DFT results

DFT-PBEsol run on δ-hafnium nitride finished: cell volume per atom = 11.3 Å3/atom; vs measured: volume = 11.53 Å³/atom (diffraction)
DFT-r2SCAN run on Sn6Ge3Si5 (space group P1), Mg atom occupying a Sn lattice site (site 5 of 6), site fraction 1/12 (remark: doubtful) finished: substitutional energy = 0.55 eV
SevenNet-0 (machine-learned potential) run on PbB2C2 (space group I4/mcm) finished: cell volume per atom = 12.7 Å3/atom
DFT-PBEsol run on HfTi7Si8 (space group Fmmm), neutral Si vacancy (site 2 of 2), 32-atom cell finished: density of states within about 0.4 eV of the Fermi energy = 0.667 states/eV per atom
DFT (LDA) run on IrCoCdSi(110) slab (space group P4mm), film 6.0 angstroms in thickness finished: magnetization M = 0.06 μB per atom
DFT-PBE run on 9R-ZnS (space group R3m), (11-20) surface, 5.8 Å film finished: ionization energy = 6.18 eV; vs measured: ZnS (phase not stated): ionisation energy = 7.5 eV
revPBE run on TaSiC2 (space group P3m1) finished: density of states within about 0.2 eV of the Fermi energy = 0.491 states/eV per atom, average band velocity magnitude at EF = 3.257 10⁵ m/s
HSE06@PBE run on SnSiO4 (space group C2) finished: theoretical band gap Eg = 4.13 eV
DFT-PBEsol run on Ba2CaWO6 (space group I4/m), K substituting for Ba, 1 in 6 finished: M_tot per cell = 0.976 μB, highest spin moment of any atom = 0.085 μB
mBJ run on Ge3Si3N8 (space group R3), Sb substituting for Ge, 1 in 6 finished: M_tot per cell = 1 μB, highest spin moment of any atom = 0.232 μB
DFT-PBEsol run on tetragonal silver indium selenide(110) slab, film 8.6 angstroms in thickness finished: surface energy σ = 0.33 J m-2
DFT (LDA) run on CaCuF4 (space group I4/mcm), neutral Ca antisite on the Cu site, 24-atom supercell, referenced to the pure elements (remark: doubtful: it includes the strain energy of another functional's geometry) finished: E_f = -8.60 eV
rigid-ion Morse (force field) run on ordered Ba0.75Sr0.25SnO3 (space group Im-3m) finished: cell volume per atom = 13.9 Å3/atom
DFT-PBEsol run on hexagonal cadmium telluride(10-10) slab (space group P63mc), film 7.9 angstroms in thickness finished: surface energy σ = 0.24 J m-2
DFT-r2SCAN run on ordered PdGe0.5Si0.5 (space group Pm) (remark: doubtful: it includes the strain energy of another functional's geometry) finished: E_f = -0.46 eV/atom
DFT-PBEsol run on hexagonal chromium disilicide(0001) slab, film 10.6 angstroms in thickness (remark: doubtful) finished: WF = 4.35 eV; vs measured: CrSi2 (P6222): work function = 3.7 eV
DFT-PBEsol run on Ti3AgS3(0001) slab (space group P63/mmc), film 6.7 angstroms in thickness finished: density of states within about 0.2 eV of the Fermi energy = 1.077 states/eV per atom
rev-vdW-DF2 run on TaNb2CN2 (space group P3m1), Pb atom occupying a Nb lattice site (next to 3 C and 3 N), site fraction 1/8 (remark: doubtful: it includes the strain energy of another functional's geometry) finished: substitutional energy = 6.99 eV
DFT-r2SCAN run on ordered PtGe0.375Si0.625 (space group Cm) finished: a = 11.36 angstrom, unit-cell parameter b = 7.301 angstrom, c-axis lattice parameter = 8.273 angstrom, conventional unit-cell parameter β = 133.3 deg
DFT-PBE run on rh-indium oxide(0001) slab, film 7.4 angstroms in thickness finished: surface energy σ = 0.98 J m-2
PBE+U run on Zr2TiSi3O12 (space group P2) finished: cell volume per atom = 16.5 Å3/atom
DFT-PBE run on InAl3O6 (space group R3), Hg substituting for Al (site 2 of 3), 1 in 12 finished: M_tot per cell = 1 μB, highest spin moment of any atom = 0.138 μB
revPBE run on monoclinic ZrO2 (space group P21/c), (010) surface, 10.5 Å film finished: electron affinity = 1.53 eV; vs measured: ZrO2 (phase not stated): electron affinity = 2.07 eV
RPBE run on bcc Fe (space group Im-3m), (110) surface, 11.9 Å film finished: WF = 4.63 eV; vs measured: work function = 5.05 eV (bcc, single crystal, (110) face)